## tetragonal cadmium(II) fluoride (P42/mnm)
PBEsol results
mean electronic relative permittivity: 2.601
long-wavelength refractive index (mean over directions): 1.613
birefringence (extraordinary less ordinary index): 0.043
observed: CdF2 (C1 (fluorite), Fm-3m): refractive index 1.56 (at 589 nm); CdF2 (fluorite, Fm-3m): electronic permittivity 2.4 (80 K)

## tetragonal Ca2ZnN2 (calcium zinc nitride) (I4/mmm), ε_[110] = -1.2%, uniaxial
PBE results
remark: doubtful
mean electronic relative permittivity: 6.324
long-wavelength refractive index (mean over directions): 2.515

## trigonal Ga6PN5 (P31m), (0001) in-plane biaxial strain of +0.5%
PBEsol results
remark: doubtful
mean electronic relative permittivity: 7.121

## h-scandium mononitride (P63/mmc)
PBE results
remark: doubtful
mean electronic relative permittivity: 8.173
long-wavelength refractive index (mean over directions): 2.859
observed: ScN (Fm-3m): electronic permittivity 8.3 (film, spectroscopic ellipsometry), refractive index 2.46

## cubic boron nitride (F-43m)
LDA results
mean electronic relative permittivity: 4.542
long-wavelength refractive index (mean over directions): 2.131
birefringence (extraordinary less ordinary index): 0.000
observed: electronic permittivity 4.5 (cubic, 300 K), refractive index 2.117 (zincblende, nominally at 540-590 nm); BN (hexagonal layered (hBN), P63/mmc): size of the birefringence 0.9 (single crystal, at 250 nm, optically negative, imaging spectroscopic ellipsometry)

## beta-silicon nitride
PBE results
mean electronic relative permittivity: 4.250
long-wavelength refractive index (mean over directions): 2.062
birefringence (extraordinary less ordinary index): 0.020
observed: electronic permittivity 4, refractive index 2.05 (β, at 589 nm, in the basal plane)

## orthorhombic TiGeO4 (Cmmm), (010) in-plane biaxial strain of +1%
PBEsol results
remark: doubtful
mean electronic relative permittivity: 6.063

## rock-salt cesium iodide, +3% biaxial strain in (111), no Poisson relaxation
PBE+D3(BJ) results
mean electronic relative permittivity: 2.743
long-wavelength refractive index (mean over directions): 1.656
birefringence (extraordinary less ordinary index): -0.006
observed: unstrained CsI (CsCl type, Pm-3m): electronic permittivity 3.03; unstrained CsI (Pm-3m): refractive index 1.8 (at 589 nm)

## hexagonal aluminum nitride (P63/mmc), initial structure: NiAs type
PBE results
mean electronic relative permittivity: 5.327
long-wavelength refractive index (mean over directions): 2.308
birefringence (extraordinary less ordinary index): 0.041
observed: AlN (P63mc): electronic permittivity 4.6, refractive index 2.2

## orthorhombic BTO, (001) in-plane biaxial strain of +1.5%
LDA results
mean electronic relative permittivity: 5.579
long-wavelength refractive index (mean over directions): 2.362
observed: unstrained BaTiO3 (P4mm): electronic permittivity 5.8 (from n squared); unstrained BaTiO3 (orthorhombic, Amm2): refractive index 2.395 (at 589 nm, least principal value)

## monoclinic CdGaS2Cl (P2/m)
PBE results
remark: doubtful
mean electronic relative permittivity: 6.233

## rock-salt AgCl (Fm-3m), started as rocksalt
PBEsol results
mean electronic relative permittivity: 5.470
long-wavelength refractive index (mean over directions): 2.339
birefringence (extraordinary less ordinary index): 0.000
observed: electronic permittivity 3.97, refractive index 2.0965 (at 500 nm, 297 K)

## cubic cesium fluorosilicate (Fm-3m), fixed Cs2GeF6 cell
BLYP results
mean electronic relative permittivity: 1.988
long-wavelength refractive index (mean over directions): 1.410
birefringence (extraordinary less ordinary index): 0.000
observed: unstrained Cs2SiF6 (cubic, Fm-3m): refractive index 1.391 (at 589 nm)

## NaCl-type lithium bromide
PBE results
mean electronic relative permittivity: 3.414
long-wavelength refractive index (mean over directions): 1.848
birefringence (extraordinary less ordinary index): 0.000
observed: electronic permittivity 3.16 (NaCl structure, 290 K), refractive index 1.784 (cubic, at 589 nm)

## zinc-blende cadmium sulphide, (111) in-plane biaxial strain of +1.5%
PBEsol results
remark: doubtful
mean electronic relative permittivity: 6.542
long-wavelength refractive index (mean over directions): 2.558
observed: unstrained CdS (hawleyite, F-43m): refractive index 2.5 (at 589 nm); unstrained CdS (zincblende, F-43m): electronic permittivity 5.27

## wurtzite zinc(II) selenide (P63mc), ε_[0001] = +1%, uniaxial
PBEsol results
remark: doubtful
mean electronic relative permittivity: 7.347
long-wavelength refractive index (mean over directions): 2.711
observed: unstrained ZnSe (F-43m): refractive index 2.43 (IR window material); unstrained ZnSe (zincblende, F-43m): electronic permittivity 6.1

## trigonal ordered Ga0.5Al0.5Se0.5S0.5 (P3m1), +2.4% biaxial strain in (0001), no Poisson relaxation
PBE+D3(BJ) results
remark: doubtful
mean electronic relative permittivity: 6.580
long-wavelength refractive index (mean over directions): 2.565

## cinnabar-type HgSe (P3121), +1.5% biaxial strain in the (10-10) plane
PBEsol results
remark: doubtful
mean electronic relative permittivity: 13.39
long-wavelength refractive index (mean over directions): 3.659
observed: unstrained HgSe (F-43m): refractive index 3.46 (at 589 nm); unstrained HgSe (zincblende, F-43m): electronic permittivity 15.9

## trigonal LiNiO6I (P312)
PBE results
remark: doubtful
mean electronic relative permittivity: 6.405

## B3 aluminum arsenide, external pressure of 2 GPa
PBE+D3(BJ) results
mean electronic relative permittivity: 9.246
observed: AlAs (sphalerite, F-43m) at ambient pressure: electronic permittivity 8.16 (extrapolated to high frequency)

## LaIn2N3 (P-3m1)
PBEsol results
remark: doubtful
mean electronic relative permittivity: 11.00

## cubic potassium bromide (Pm-3m)
LDA results
mean electronic relative permittivity: 3.132
long-wavelength refractive index (mean over directions): 1.770
birefringence (extraordinary less ordinary index): 0.000
observed: KBr (NaCl type, Fm-3m): electronic permittivity 2.33; KBr (phase not stated): refractive index 1.56 (wavelength not stated; infrared window material)

## half-Heusler HfPtGe (F-43m)
PBEsol results
remark: doubtful
mean electronic relative permittivity: 17.00
long-wavelength refractive index (mean over directions): 4.123

## hexagonal lanthana, ε_[0001] = +2%, uniaxial
LDA results
mean electronic relative permittivity: 4.758
long-wavelength refractive index (mean over directions): 2.181
birefringence (extraordinary less ordinary index): -0.037
observed: unstrained La2O3 (P-3m1): electronic permittivity 4 (refractive index squared), refractive index 2.03 (at 589 nm, only one index listed)

## rhombohedral ordered LiCd0.5Zn0.5P (R3m), (0001) in-plane biaxial strain of -2%
PBEsol results
remark: doubtful
mean electronic relative permittivity: 10.43
long-wavelength refractive index (mean over directions): 3.230

## trigonal CdZn2Te3 (cadmium zinc telluride) (P3m1), +2% strain along [1-100], no Poisson relaxation
PBE results
remark: doubtful
mean electronic relative permittivity: 9.298
long-wavelength refractive index (mean over directions): 3.049

## rutile TiO2 (P42/mnm), -1.6% uniaxial strain along [001]
PBE results
mean electronic relative permittivity: 7.806
long-wavelength refractive index (mean over directions): 2.794
observed: unstrained TiO2 (rutile, P42/mnm): electronic permittivity 7.3 (square of refractive index), refractive index 2.71 (at 500 nm)

## trigonal GaAl2PAs2 (P3m1), +2.25% biaxial strain in (0001), no Poisson relaxation
PBE results
remark: doubtful
mean electronic relative permittivity: 10.86

## rock-salt lead(II) telluride (Fm-3m), (110) in-plane biaxial strain of -0.5%
LDA results
remark: doubtful
mean electronic relative permittivity: 28.82
long-wavelength refractive index (mean over directions): 5.369
observed: unstrained PbTe (Fm-3m): electronic permittivity 32.8, refractive index 5.67 (n_infinity, electronic long-wavelength limit)

## rhombohedral AgTaS3 (silver tantalum sulfide) (R3c)
r2SCAN results
remark: doubtful
mean electronic relative permittivity: 12.71
long-wavelength refractive index (mean over directions): 3.565

## rhombohedral Zr3Ge3N8 (R3)
r2SCAN results
mean electronic relative permittivity: 6.652
long-wavelength refractive index (mean over directions): 2.579

## rhombohedral sodium tantalum oxide (R3c)
r2SCAN results
mean electronic relative permittivity: 4.610
long-wavelength refractive index (mean over directions): 2.147
birefringence (extraordinary less ordinary index): -0.004